Calculated properties

According to PET-OMat-S (machine-learned potential), AlAs₅Ga₂In₂ [R3m] (-0.5% uniaxial strain along [11-20]) has a cell volume per atom of 26.0 Å³ per atom. According to GGA-PBEsol, FeMnNi₉Pt [P4mm] has a cell volume per atom of 11.0 Å³ per atom. According to vdW-DF2, rhombohedral indium monoselenide (at 3 GPa) has a cell volume per atom of 30.9 Å³ per atom. According to PET-OMAD-S (machine-learned potential), AlBi₂In [Pmmm] has a cell volume per atom of 27.1 Å³ per atom. At the r²SCAN level, Ga₄InSb₅ [R3m] (+2% biaxial strain in the (0001) plane) shows a cell volume per atom of 31.0 Å³ per atom. According to r²SCAN, Mg₃SeTe₂ [P3m1] has a cell volume per atom of 31.1 Å³ per atom. According to SevenNet-l3i5 (machine-learned potential), Al₄AsP₃ [R3m] has a cell volume per atom of 21.4 Å³ per atom. According to GGA-PBEsol, In₆Te₇ [P2₁/m] (at 6 GPa) has a cell volume per atom of 26.6 Å³ per atom. According to LDA, stishovite (silica) (-3.6% uniaxial strain along [110]) has a cell volume per atom of 7.4 Å³ per atom. Experiment gives unstrained SiO2 (P42/mnm) a volume of 7.75 Å³/atom (diffraction). According to r²SCAN, CuInO [P4₃22] (at 3 GPa) has a cell volume per atom of 17.2 Å³ per atom. According to rev-vdW-DF2, CdCl2-type nickel chloride (-2% biaxial strain in the (0001) plane) has a cell volume per atom of 18.9 Å³ per atom. When unstrained NiCl2 (R-3m) is measured, the volume is 20.31 Å³/atom (diffraction). At the r²SCAN level, hexagonal diamond Sn [P63/mmc] shows a cell volume per atom of 35.3 Å³ per atom. In experiments on Sn (I41/amd), the volume is 27.05 Å³/atom (diffraction).